First-principles data

Crystal & lab value & Method & Volume [Å³/atom] \\
\hline
sudovikovite (PtSe2) & volume 20.18 Å³/atom (diffraction) & rev-vdW-DF2 & 20.6 \\